Computed values

- Cs2PbSnI6 in P4/mmm: PBEsol calculated density 4.751 g/cc, average nearest-neighbor distance 3.333 Å, lattice parameter along the a axis 6.178 Å, unit-cell parameter c 12.39 Å, mean I–neighbor distance (2 nearest neighbors) 3.092 Å
- In6P3SbAs2 in P31m: PBEsol calculated density 5.260 g/cc, average nearest-neighbor distance 2.589 Å, lattice parameter along the a axis 7.392 Å, unit-cell parameter c 7.027 Å, mean As–neighbor distance (4 nearest neighbors) 2.612 Å, mean Sb–neighbor distance (4 nearest neighbors) 2.776 Å
- Ge4SeS3 in Pm: rev-vdW-DF2 calculated density 4.493 g/cc, average nearest-neighbor distance 2.472 Å, lattice parameter along the a axis 4.322 Å, lattice constant b 3.737 Å, unit-cell parameter c 10.66 Å, lattice angle β of the conventional cell 90.19 degrees
- BaSrZnWO6 in F-43m: r2SCAN calculated density 7.248 g/cc, average nearest-neighbor distance 2.129 Å, lattice parameter along the a axis 8.054 Å, mean Sr–neighbor distance (12 nearest neighbors) 2.849 Å, mean Ba–neighbor distance (12 nearest neighbors) 2.849 Å
- Sr6CaLa7 in Pm: PBEsol calculated density 4.494 g/cc, average nearest-neighbor distance 3.749 Å, lattice parameter along the a axis 6.640 Å, lattice constant b 3.813 Å, unit-cell parameter c 22.55 Å, lattice angle β of the conventional cell 95.43 degrees
- Sc2AsPO8 in I-4m2: PBE calculated density 3.939 g/cc, average nearest-neighbor distance 1.722 Å, lattice parameter along the a axis 6.751 Å, unit-cell parameter c 5.989 Å, mean P–neighbor distance (4 nearest neighbors) 1.558 Å, mean As–neighbor distance (4 nearest neighbors) 1.701 Å
- LaYScAlO6 in R3: PBE calculated density 5.458 g/cc, average nearest-neighbor distance 2.027 Å, lattice parameter along the a axis 5.563 Å, unit-cell parameter c 13.48 Å, mean La–neighbor distance (3 nearest neighbors) 2.370 Å, mean Y–neighbor distance (3 nearest neighbors) 2.277 Å
- MnCoSn2O6 in R3: PBEsol (remark: not the ground state) calculated density 6.432 g/cc, average nearest-neighbor distance 2.050 Å, lattice parameter along the a axis 5.310 Å, unit-cell parameter c 14.18 Å, mean Co–neighbor distance (6 nearest neighbors) 2.110 Å, mean Mn–neighbor distance (6 nearest neighbors) 2.174 Å
- ordered In1.5Ga0.5NAs in Fmm2: PBEsol calculated density 6.198 g/cc, average nearest-neighbor distance 2.198 Å, lattice parameter along the a axis 7.486 Å, lattice constant b 7.772 Å, unit-cell parameter c 10.90 Å, mean Ga–neighbor distance (2 nearest neighbors) 1.998 Å
- ordered LiFeSTe0.25Se0.75 in P3m1: LDA calculated density 4.449 g/cc, average nearest-neighbor distance 2.192 Å, lattice parameter along the a axis 7.014 Å, unit-cell parameter c 6.517 Å, mean Se–neighbor distance (4 nearest neighbors) 2.383 Å, mean Te–neighbor distance (4 nearest neighbors) 2.597 Å
- Bi2MnAlO6 in R3: PBEsol calculated density 8.545 g/cc, average nearest-neighbor distance 2.003 Å, lattice parameter along the a axis 5.456 Å, unit-cell parameter c 13.48 Å, mean Al–neighbor distance (6 nearest neighbors) 1.930 Å, mean Mn–neighbor distance (6 nearest neighbors) 2.008 Å
- ordered Cs0.5Rb0.5BaI3 in Pmn21: PBEsol calculated density 4.460 g/cc, average nearest-neighbor distance 3.474 Å, lattice parameter along the a axis 5.187 Å, lattice constant b 9.094 Å, unit-cell parameter c 19.80 Å, mean Cs–neighbor distance (8 nearest neighbors) 3.878 Å
- Bi4Sb3AsSe6Te6 in Pm: PBE+D3(BJ) calculated density 7.145 g/cc, average nearest-neighbor distance 2.939 Å, lattice parameter along the a axis 7.242 Å, lattice constant b 4.177 Å, unit-cell parameter c 19.48 Å, lattice angle β of the conventional cell 97.13 degrees
- ordered Zr0.5Hf2.5CN2 in C2/m: PBE calculated density 12.21 g/cc, average nearest-neighbor distance 2.267 Å, lattice parameter along the a axis 16.83 Å, lattice constant b 3.245 Å, unit-cell parameter c 5.618 Å, lattice angle β of the conventional cell 109.5 degrees
- Sr2Fe4P3Br3 in Amm2: PBEsol calculated density 4.840 g/cc, average nearest-neighbor distance 2.435 Å, lattice parameter along the a axis 5.084 Å, lattice constant b 7.647 Å, unit-cell parameter c 12.91 Å, mean Sr–neighbor distance (12 nearest neighbors) 3.333 Å
- ordered Al0.25In0.75P0.5As0.5 in Fmm2: PBE calculated density 4.599 g/cc, average nearest-neighbor distance 2.496 Å, lattice parameter along the a axis 8.401 Å, lattice constant b 8.431 Å, unit-cell parameter c 11.89 Å, mean In–neighbor distance (4 nearest neighbors) 2.624 Å
- ordered Sn0.25Si0.25Ge0.5S2 in C2: PBE calculated density 2.949 g/cc, average nearest-neighbor distance 2.220 Å, lattice parameter along the a axis 8.549 Å, lattice constant b 8.503 Å, unit-cell parameter c 8.497 Å, lattice angle β of the conventional cell 90.40 degrees
- Sn5SiC6 in P31m: PBEsol calculated density 6.476 g/cc, average nearest-neighbor distance 2.049 Å, lattice parameter along the a axis 6.012 Å, unit-cell parameter c 5.683 Å, mean Si–neighbor distance (4 nearest neighbors) 1.910 Å, mean Sn–neighbor distance (4 nearest neighbors) 2.177 Å
- PtPdSe3Te in P21: rev-vdW-DF2 calculated density 8.087 g/cc, average nearest-neighbor distance 2.489 Å, lattice parameter along the a axis 6.090 Å, lattice constant b 5.961 Å, unit-cell parameter c 7.535 Å, lattice angle β of the conventional cell 90.77 degrees
- AlGa2F9 in P-3m1: PBEsol calculated density 3.621 g/cc, average nearest-neighbor distance 1.841 Å, lattice parameter along the a axis 5.262 Å, unit-cell parameter c 6.453 Å, mean Al–neighbor distance (6 nearest neighbors) 1.810 Å, mean Ga–neighbor distance (6 nearest neighbors) 1.887 Å
- MgCdZnO3 in P3m1: PBEsol calculated density 6.489 g/cc, average nearest-neighbor distance 2.166 Å, mean Mg–neighbor distance (6 nearest neighbors) 2.131 Å, mean Cd–neighbor distance (6 nearest neighbors) 2.329 Å
- Sc4AlInN6 in C2/m: r2SCAN calculated density 5.059 g/cc, average nearest-neighbor distance 2.169 Å, lattice parameter along the a axis 5.484 Å, lattice constant b 9.410 Å, unit-cell parameter c 5.476 Å, lattice angle β of the conventional cell 109.5 degrees
- Ni3AgIn8 in P422: PBE calculated density 8.279 g/cc, average nearest-neighbor distance 2.744 Å, lattice parameter along the a axis 6.585 Å, unit-cell parameter c 5.563 Å, mean Ag–neighbor distance (10 nearest neighbors) 2.882 Å, mean Ni–neighbor distance (10 nearest neighbors) 2.789 Å
- Na2BrCl in P4/mmm: PBEsol calculated density 2.768 g/cc, average nearest-neighbor distance 2.891 Å, mean Cl–neighbor distance (6 nearest neighbors) 2.892 Å, mean Br–neighbor distance (6 nearest neighbors) 2.892 Å
- TiSn2O6 in C2: r2SCAN calculated density 5.521 g/cc, average nearest-neighbor distance 1.917 Å, lattice parameter along the a axis 10.06 Å, lattice constant b 4.004 Å, unit-cell parameter c 6.143 Å, lattice angle β of the conventional cell 112.0 degrees
- Sc4PdPt3Sb4 in P-43m: PBEsol calculated density 8.991 g/cc, average nearest-neighbor distance 2.724 Å, lattice parameter along the a axis 6.307 Å, mean Pd–neighbor distance (8 nearest neighbors) 2.729 Å, mean Pt–neighbor distance (8 nearest neighbors) 2.732 Å
- Rb2Sn2O3 in R-3m: PBEsol calculated density 4.724 g/cc, average nearest-neighbor distance 2.340 Å, lattice parameter along the a axis 6.114 Å, unit-cell parameter c 14.87 Å, mean Rb–neighbor distance (6 nearest neighbors) 3.050 Å; vs observed: a = 6.086, c = 15.101 Å (diffraction)
- Na8IrPtO8 in P4/m: PBEsol calculated density 4.894 g/cc, average nearest-neighbor distance 2.090 Å, lattice parameter along the a axis 7.117 Å, unit-cell parameter c 4.683 Å
- ordered CuSe0.5S1.5 in Pm: PBE calculated density 4.758 g/cc, average nearest-neighbor distance 2.218 Å, lattice parameter along the a axis 4.803 Å, lattice constant b 3.667 Å, unit-cell parameter c 5.990 Å, lattice angle β of the conventional cell 90.17 degrees
- ordered RbAuI2.5Cl0.5 in Cm: r2SCAN calculated density 5.147 g/cc, average nearest-neighbor distance 2.769 Å, lattice parameter along the a axis 13.38 Å, lattice constant b 8.035 Å, unit-cell parameter c 8.630 Å, lattice angle β of the conventional cell 120.9 degrees
- Ni6CuAu5 in Pmm2: PBEsol calculated density 12.93 g/cc, average nearest-neighbor distance 2.472 Å, lattice parameter along the a axis 4.224 Å, lattice constant b 4.955 Å, unit-cell parameter c 8.594 Å, mean Au–neighbor distance (6 nearest neighbors) 2.529 Å
- ordered Ba0.5Sr0.5ZnOS in Amm2: PBEsol calculated density 5.211 g/cc, average nearest-neighbor distance 2.246 Å, lattice parameter along the a axis 5.952 Å, lattice constant b 3.852 Å, unit-cell parameter c 12.56 Å, mean Sr–neighbor distance (4 nearest neighbors) 2.716 Å